Computed values

HSE06+BSE predicts that K3H2Cl (P-3m1) has an E$_b$ (lowest direct exciton) of 1.258 eV, an E$_{opt}$ (first bright exciton) of 3.693 eV and a RI at 589 nm (incl. excitons) of 1.880.
DFT-LDA predicts that Ag$_2$Ga$_2$SSe$_3$ (C2) (remark: doubtful: it includes the strain energy of another functional's geometry) has a formation enthalpy of -0.41 eV atom⁻¹.
GGA-PBEsol gives Al2CoRh3Ni2 (Fmmm) a total magnetic moment per atom of 0.29 μ_B/atom.
GGA-PBEsol gives rhombohedral lanthanum orthoferrite (under biaxial strain of -1.2% in the (0001) plane) (remark: doubtful) an average volume per atom of 11.0 Å3/atom. When unstrained LaFeO3 (Pnma) is measured, the volume is 12.14 Å³/atom (275 K, diffraction).
HSE gives Ni$_6$TaSb (Cmmm) a lowest optical-branch frequency at the BZ center (negative for an imaginary mode) of 90.66 cm^-1.
r²SCAN predicts that TaNb$_2$VN$_4$ (P3m1) has an average volume per atom of 10.3 Å3/atom.
HSEsol+SOC predicts that ZnGePAs (Cc) has a K$_0$ of 82 GPa.
PET-OMAD-S (machine-learned potential) predicts that InGa$_6$As$_5$Sb$_2$ (Imm2) (under biaxial strain of +1% in the (001) plane) (remark: without LO-TO splitting) has a highest-frequency Γ mode without LO–TO splitting of 251 cm^-1.
r²SCAN gives La$_3$As$_2$S (P$\bar{3}$m1) a calculated band gap E$_g$ of 0.00 eV.
r²SCAN gives Na$_2$Bi$_2$O$_2$SSe (P4mm) (remark: doubtful: it includes the strain energy of another functional's geometry) a formation enthalpy of -1.04 eV atom⁻¹.
HSE predicts that Ga$_5$AlAs$_6$ (P3m1) has a calculated band gap E$_g$ of 1.44 eV.
r²SCAN predicts that KLa$_2$FeO$_6$ (R$\bar{3}$) (remark: without LO-TO splitting) has a highest-frequency Γ mode without LO–TO splitting of 659 cm^-1.
GGA-PBEsol gives Na$_2$CdCl$_4$ (Cmmm) (fixed Na$_2$CdBr$_4$ cell) a low-frequency dielectric constant of 8.3.
r²SCAN gives Ir2CoAl3 (P-3m1) a bulk resistivity × MFP, c direction of 21.41 10⁻¹⁶ Ω m².
PBEsol+SOC predicts that Ti$_4$ZrRh (P4/mmm) has a density of states N(E) averaged over approximately E$_F$ ± 0.2 eV of 1.029 states/eV per atom.
HSE predicts that SnSi$_6$C (P$\bar{4}$2m) (under biaxial strain of +1.2% in the (001) plane) has an average volume per atom of 18.8 Å3/atom.
vdW-DF3-opt1 gives Zn3CuO4 (Pm-3m) an average volume per atom of 9.6 Å3/atom.
PET-OMat-S (machine-learned potential) predicts that GeSiC (P-3m1) has a formation enthalpy of 0.48 eV atom⁻¹.
r²SCAN+D3(BJ) predicts that TaWSe$_3$S (Pm) (under biaxial strain of +0.75% in the (001) plane) has an average volume per atom of 20.7 Å3/atom.
HISS predicts that Ba$_2$CaSrTaNbO$_9$ (P3m1) has a calculated band gap E$_g$ of 5.45 eV.
HSEsol+SOC predicts that TiTaZn$_4$ (P4/mmm) has a density of states N(E) averaged over approximately E$_F$ ± 0.2 eV of 0.319 states/eV per atom.
PET-MAD-S 1.6+D3(BJ) (machine-learned potential) predicts that distrontium divanadate (Sr$_2$V$_2$O$_7$) (C2/m) has a lowest optical-branch frequency at the BZ center (negative for an imaginary mode) of 62.29 cm^-1, a direction-averaged lattice contribution to the thermal conductivity at 300 K of 2.096 W m⁻¹ K⁻¹ and a κ$_l$,avg (300 K, no isotope scattering) of 2.098 W m⁻¹ K⁻¹.
r²SCAN gives MgCdZnTe$_2$Se (C2) a calculated lowest direct band-gap energy E$_{dir}$ of 1.736 eV.
DFT-LDA predicts that Ru$_2$RhAl$_3$ (Cmmm) has a density of states N(E) averaged over approximately E$_F$ ± 0.2 eV of 0.669 states/eV per atom.